First-principles data

With DFT-r2SCAN, we obtain for Li₃RhZn₂ [#123] (spin-unpolarized) a ΔH_f of -0.24 eV atom⁻¹.

With r²SCAN+U, we obtain for cobalt tantalate [#15] a ΔH_f of -2.80 eV atom⁻¹.

Calculations on FeSc₂S₄ [#227] with DFT-PBE yield a ΔH_f of -1.42 eV atom⁻¹.

With DFT-r2SCAN, we obtain for TiTa₄ [#87] a ΔH_f of 0.05 eV atom⁻¹.

Calculations on Li3SbS4 [I-43m] with DFT-r2SCAN yield a ΔH_f of -0.84 eV atom⁻¹.

Calculations on LiZnGaF₆ [#163] with r²SCAN+U yield a ΔH_f of -2.89 eV atom⁻¹.

With DFT-r2SCAN, we obtain for MnPd₂As [#139] a ΔH_f of -0.36 eV atom⁻¹.

With DFT-r2SCAN, we obtain for Ca₂YF₇ [#71] a ΔH_f of -4.26 eV atom⁻¹.

With DFT-r2SCAN, we obtain for CaLaAl₄ [#216] a ΔH_f of -0.43 eV atom⁻¹.

Calculations on silver(I) oxalate [#14] with r²SCAN+rVV10 yield a ΔH_f of -0.86 eV atom⁻¹. In experiments on it, the formation enthalpy is -337 kJ/mol, or -0.872 eV per atom.

With DFT-r2SCAN, we obtain for Hf₃Al₂ [#136] a ΔH_f of -0.38 eV atom⁻¹.

With DFT-r2SCAN, we obtain for β-tridymite silicon dioxide a ΔH_f of -3.00 eV atom⁻¹. Experiment gives SiO2 (alpha, P3121) a formation enthalpy of -910.94 kJ/mol (298 K).

With DFT-r2SCAN, we obtain for CoZnH3 [Pm-3m] a ΔH_f of 0.19 eV atom⁻¹.

With r²SCAN+rVV10, we obtain for BaNbO₂N [#99] a ΔH_f of -2.59 eV atom⁻¹.

With HSEsol, we obtain for Cs₂AgCuCl₆ [#139] a ΔH_f of -1.23 eV atom⁻¹.

With DFT-r2SCAN, we obtain for Li2SnSe3 [Cc] a ΔH_f of -0.96 eV atom⁻¹.

Calculations on CrOsBr₈ [#5] with r²SCAN+rVV10 yield a ΔH_f of -0.51 eV atom⁻¹.

With DFT-r2SCAN, we obtain for CuB₅Se₄ [#82] a ΔH_f of 0.08 eV atom⁻¹.

Calculations on VRe₃ [#223] with DFT-r2SCAN yield a ΔH_f of -0.03 eV atom⁻¹.

Calculations on MoIr2Zn [P-6m2] (no spin) with DFT-PBE yield a ΔH_f of -0.26 eV atom⁻¹.

With DFT-PBE, we obtain for CsCl-type ScCu a ΔH_f of -0.28 eV atom⁻¹.

With r²SCAN+rVV10, we obtain for LiScSi [#216] a ΔH_f of -0.43 eV atom⁻¹.

Calculations on CoThF₆ [#148] with r²SCAN+U yield a ΔH_f of -3.57 eV atom⁻¹.

Calculations on Ni₂FeSbO₆ [#146] with DFT-HSE06 yield a ΔH_f of -1.52 eV atom⁻¹.